K6Mg3As4S16 (I-43d) by HSE06 => atomic volume 26.7 Å3/atom
CaTaN2 (Fd-3m) by r²SCAN => ρ$_{calc}$ 8.63 g/cm3, energy above the convex hull of competing phases 31 meV/atom, E$_{coh}$ per atom 6.30 eV per atom, D(E$_F$) 0.22 per eV per atom
Pb$_2$SnGeTe$_4$(201) (Cm) by r²SCAN+rVV10 => surface energy per unit area 0.38 J m-2
MgCuAs (P4/nmm) by r²SCAN => atomic volume 16.4 Å3/atom; vs experiment: volume 16.31 Å³/atom (diffraction)
GdMnNiCu$_3$ (Amm2) by r²SCAN => B$_0$ 116 GPa
HfIr$_3$Te$_2$ (P-3m1) by r²SCAN+D4 => atomic volume 20.0 Å3/atom
Sc$_6$Zr$_2$C$_6$NH (Fm-3m) by PBEsol => magnetic moment per atom 0.00 μB/atom
LiAsO$_3$ (R3c), carriers: electrons by full matrix elements in PBEsol, on HSE06's bands => μ$_n$ computed using full matrix elements 97 cm² V⁻¹ s⁻¹